| formula | symmetry | system | method | remark | result | experiment |
|---|---|---|---|---|---|---|
| Mo2NbSe4Te2 | - | two-dimensional structure | r²SCAN+rVV10 | doubtful: the cell's symmetry or starting geometry may have kept it from a lower structure | density of states within about 0.4 eV of the Fermi level 0.441 states/eV per atom | - |
| SrNi4Ga2 | I4/mcm | (101) surface, 10.5 Å film | r²SCAN+rVV10 | - | calculated band gap 0.00 eV | - |
| WMo4N5 | P-6m2 | neutral N vacancy (site 2 of 3), 40-atom cell | DFT-PBEsol | - | density of states within about 0.4 eV of the Fermi level 0.505 states/eV per atom | - |
| orthorhombic Mg-Au-Zn compound Mg3Au2Zn2 | Cmmm | neutral gold-on-zinc antisite defect, 28-atom cell, from the pure elements | r²SCAN+D4 | - | formation energy -0.77 eV | - |
| monoclinic Ag-Cu compound Ag7Cu2(100) slab | C2/m | 13.0 Å film | HSE12s | - | density of states within about 0.2 eV of the Fermi level 0.264 states/eV per atom | - |
| monoclinic Rb2Li2PbO4 (rubidium lithium lead oxide) | C2/m | - | DFT-r2SCAN | - | shortest distance between two atoms 1.933 Å | - |
| monoclinic Sc6As2S(110) slab | C2/m | 7.0 Å film | DFT (LDA) | - | density of states within about 0.2 eV of the Fermi level 1.550 states/eV per atom | - |
| ramsdellite TiO2 | Pnma | copper atom occupying a titanium lattice site, 1 in 8 | r²SCAN+rVV10 | - | net spin moment of the cell 1 μB; largest spin moment on one atom 0.471 μB | - |
| orthorhombic Y-Ag-Zn compound Y5AgZn2 | Fmmm | neutral vacancy on the yttrium sublattice (15-fold site), 32-atom cell | DFT-HSE06 | - | density of states within about 0.4 eV of the Fermi level 0.881 states/eV per atom | - |
| hexagonal Ba2SrCl6 (barium strontium chloride) | P-62m | sulfur atom occupying a chlorine lattice site (12-fold site), 8.33% S | SCAN | - | net spin moment of the cell 1 μB; largest spin moment on one atom 0.507 μB | - |
| LaPtAs (lanthanum platinum arsenide) | - | (110) thin film, about 7 Å thick (on the ordered crystal's own axes), with Eu for the outermost La | DFT-HSE06 | - | calculated band gap 0.00 eV | - |
| Heusler Co2MnGa | Fm-3m | - | BLYP | - | density of states within about 0.4 eV of the Fermi level 0.698 states/eV per atom; spin polarisation near the Fermi level 57.64 %; largest spin moment on one atom 2.671 μB | ordered moment 3 μB (L21, for Mn) |
| CsCl-type AgLa | Pm-3m | - | DFT-PBEsol | - | calculated band gap 0.00 eV | band gap 0 eV (a metal, no gap) |
| tetragonal Ba-Au-In compound BaAuIn3(100) slab | I4mm | 7.1 Å film | DFT-r2SCAN | - | work function 3.59 eV | - |
| tetragonal MnCo2Ge (manganese cobalt germanide) | P4/mmm | - | DFT-r2SCAN | - | elastic constant C13 167.9 GPa; elastic constant C33 283.7 GPa; elastic constant C44 147.2 GPa; largest spin moment on one atom 3.242 μB; Poisson's ratio (Hill average) 0.284 | MnCo2Ge (Fm-3m): ordered moment 3.25 μB (for Mn, XMCD) |
| Ba6Sr2Mg | Cm | - | DFT-r2SCAN | - | density 3.320 g/cm³; mean distance to the nearest neighbour 4.033 Å; lattice constant a 20.24 Å; lattice constant b 4.966 Å; lattice constant c 14.31 Å; β of the conventional cell 134.6 ° | - |
| trigonal Ti9InGa2N3 (titanium indium gallium nitride) | P-3m1 | - | DFT-PBEsol | - | volume 13.7 Å³/atom | - |
| tetragonal Tl2PdBr2Cl4 | I4/mmm | zinc atom occupying a thallium lattice site, 1 in 8 | DFT-HSE06 | - | calculated widest gap near the Fermi level 1.149 eV; calculated gap between filled and empty levels 0.000 eV | - |
| Zn2AlGa3Se4S4 | P222 | - | DFT-PBEsol | - | bulk modulus 52 GPa | - |
| monoclinic RbAgHgTe2 (rubidium silver mercury telluride) | C2/m | (100) surface, 13.7 Å film | DFT-PBEsol | - | surface energy 0.17 J/m2 | - |
| tetragonal MgCuP (magnesium copper phosphide) | P4/nmm | - | DFT-PBEsol | - | volume 14.8 Å³/atom | - |
| MgCr6P4 | P-6m2 | neutral P vacancy (9-fold site), 33-atom cell, from the pure elements | DFT (LDA) | doubtful: it includes the strain energy of another functional's geometry | formation energy 3.75 eV | - |
| orthorhombic Fe-Pt-Ni compound Fe3Pt4Ni4 | Immm | - | DFT-r2SCAN | - | density of states within about 0.4 eV of the Fermi level 0.752 states/eV per atom; spin polarisation near the Fermi level -58.24 %; largest spin moment on one atom 3.311 μB | - |
| tetragonal Sn2Pb3SSe4(100) slab | I4/mmm | 8.5 Å film | DFT-r2SCAN | - | electron affinity 3.50 eV | - |